DFT results

With PBEsol, we obtain for spinel MgAl2S4 (biaxially strained by +0.5% in the (001) plane) an E(ε) − E(0) of 0.214 meV per atom and an average in-plane stress (tensile positive) of 0.414 GPa.

As measured, InP (F-43m) has a volume of 25.03 Å³/atom (diffraction). With LDA, we obtain for zinc-blende InP (F-43m) an average volume per atom of 24.9 Å3/atom.

Calculations on a sheet of Hf3ZrSe8 (+6% uniaxial strain along a shortest lattice vector) with HSE03 yield an electron affinity (EA) of 4.90 eV.

With SevenNet-l3i5 (machine-learned potential), we obtain for ordered Hf0.25Ti0.75Si2 (C222) (biaxially strained by -1% in the (001) plane) an average volume per atom of 14.5 Å3/atom.

With PBE+D3(BJ), we obtain for Mo3ReS8 (Pmm2) an average volume per atom of 17.2 Å3/atom.

When CsBi2 (Fd-3m) is measured, a = 9.76 Å (C15 Cu2Mg type). Calculations on C15 CsBi2 with r2SCAN yield a density of 7.810 g/cm^3, a mean nearest-neighbour (NN) spacing of 3.659 Å, a lattice parameter a of 9.786 Å and a mean bond length between the Cs site and its 16 nearest neighbours of 4.102 Å.

Calculations on LiAg2Ga (Fm-3m) with PBEsol yield an E_form of -0.25 eV/atom.

With PBEsol, we obtain for ordered In0.75Al0.25N (Pm) (biaxially strained by -0.75% in the (100) plane) a calculated electronic band gap of 0.34 eV.